Simulation summary

InBNP in #156, -2.4% isotropic strain within the (0001) plane / PET-MAD-S 1.6+D3(BJ) (machine-learned potential) (remark: without LO-TO splitting) / maximum zone-center phonon frequency (no LO-TO splitting) 916 1/cm
BiCl3, sheet / GGA-PBE (remark: without LO-TO splitting) / maximum zone-center phonon frequency (no LO-TO splitting) 240 1/cm
YAlO3 in #167, applied [0001]–[1-100] shear of +3.38% / GGA-PBEsol (remark: without LO-TO splitting) / maximum zone-center phonon frequency (no LO-TO splitting) 765 1/cm
SiCO4 in #3, +3% isotropic strain within the (001) plane / SevenNet-0 (machine-learned potential) (remark: without LO-TO splitting) / maximum zone-center phonon frequency (no LO-TO splitting) 1215 1/cm
greenockite (CdS) / DFT-LDA (remark: without LO-TO splitting) / maximum zone-center phonon frequency (no LO-TO splitting) 302 1/cm [expt.: CdS (F-43m): highest zone-centre phonon = 246 cm⁻¹ (film, 4.1 nm, 100 K, in situ resonant Raman)]
GaS, sheet, keeping the GaSe lattice / PET-OMAD-S (machine-learned potential) (remark: without LO-TO splitting) / maximum zone-center phonon frequency (no LO-TO splitting) 326 1/cm
InP in Pa-3 / GGA-PBEsol (remark: without LO-TO splitting) / maximum zone-center phonon frequency (no LO-TO splitting) 328 1/cm [expt.: InP (zinc blende, F-43m): highest zone-centre phonon = 305 cm⁻¹ (single crystal, 300 K, Raman scattering)]
InGaP2 in #156, -0.8% isotropic strain within the (0001) plane / PET-OMat-S (machine-learned potential) (remark: without LO-TO splitting) / maximum zone-center phonon frequency (no LO-TO splitting) 342 1/cm [expt.: unstrained InGaP2 (alloy, F-43m): highest zone-centre phonon = 372 cm⁻¹ (infrared transmission)]
CoNiSi4 in P4/mmm, +2% biaxial strain in the (001) plane, other dimensions held / PET-MAD-S 1.6 (machine-learned potential) (remark: without LO-TO splitting) / maximum zone-center phonon frequency (no LO-TO splitting) 401 1/cm
Mg2AgZn in #225 / GGA-PBE (remark: without LO-TO splitting) / maximum zone-center phonon frequency (no LO-TO splitting) 225 1/cm
Ba2BiTaO6 in #87, +1.2% axial strain in the [001] direction / DFT-LDA (remark: without LO-TO splitting) / maximum zone-center phonon frequency (no LO-TO splitting) 774 1/cm
CoAu3AgCd3 in #99 / PET-OMat-S (machine-learned potential) (remark: without LO-TO splitting) / maximum zone-center phonon frequency (no LO-TO splitting) 157 1/cm
WMo3S8 in #44 / PET-OMat-S+D3(BJ) (machine-learned potential) (remark: without LO-TO splitting) / maximum zone-center phonon frequency (no LO-TO splitting) 461 1/cm
monoclinic InSe in #12 / PBE+D3 (remark: doubtful: it relaxed to a cell whose proportions differ from the given one's by over 8%; without LO-TO splitting) / maximum zone-center phonon frequency (no LO-TO splitting) 216 1/cm [expt.: InSe (gamma (layered), R3m): highest zone-centre phonon = 227 cm⁻¹ (Raman)]
TaSbO5 in #107 / LDA+U (remark: without LO-TO splitting) / maximum zone-center phonon frequency (no LO-TO splitting) 1017 1/cm
AgCuCl2 in #156, -2.4% isotropic strain within the (0001) plane / GGA-PBE (remark: without LO-TO splitting) / maximum zone-center phonon frequency (no LO-TO splitting) 249 1/cm
Ga4Se3S in P3m1 / PET-OMat-S+D3(BJ) (machine-learned potential) (remark: without LO-TO splitting) / maximum zone-center phonon frequency (no LO-TO splitting) 321 1/cm [expt.: Ga4Se3S (alloy, P-6m2): highest zone-centre phonon = 324.9 cm⁻¹ (300 K, Raman scattering)]
HfTiN2 in P4/mmm, at 6 GPa / GGA-PBEsol (remark: without LO-TO splitting) / maximum zone-center phonon frequency (no LO-TO splitting) 596 1/cm
BaSrZr2O6 in #38 / MACE-MPA-0 (machine-learned potential) (remark: without LO-TO splitting) / maximum zone-center phonon frequency (no LO-TO splitting) 727 1/cm
InGa2N3 in #119, +2% axial strain in the [001] direction / PBE+D3(BJ) (remark: without LO-TO splitting) / maximum zone-center phonon frequency (no LO-TO splitting) 641 1/cm
Ca3Zr2O7 in #139 / SevenNet-l3i5 (machine-learned potential) (remark: without LO-TO splitting) / maximum zone-center phonon frequency (no LO-TO splitting) 732 1/cm
Pt7NiGe4Si4 in #6 / SevenNet-l3i5 (machine-learned potential) (remark: without LO-TO splitting) / maximum zone-center phonon frequency (no LO-TO splitting) 388 1/cm
SnO in Pmn21 / rVV10 (remark: without LO-TO splitting) / maximum zone-center phonon frequency (no LO-TO splitting) 460 1/cm
Pb2ZrTiO6 in #160 / GGA-PBEsol (remark: without LO-TO splitting) / maximum zone-center phonon frequency (no LO-TO splitting) 796 1/cm